How well do first-principles methods describe Na2Cu2TeO6 (C2/m)?

Volume: calculated: r2SCAN+U 12.22 Å³/atom; SevenNet-0 (machine-learned potential) 12.94 Å³/atom; PET-OMat-S (machine-learned potential) 12.91 Å³/atom; MACE-MPA-0 (machine-learned potential) 13.11 Å³/atom; DFT (PBEsol) 12.4 Å³/atom; DFT (PBE) 13 Å³/atom; r2SCAN meta-GGA 12.26 Å³/atom | measured: 12.23 Å³/atom (200 K, diffraction)
Curie-Weiss temperature: calculated: r2SCAN+U -25 K | measured: -87 K (fitted between 300 and 600 K, from the magnetic susceptibility)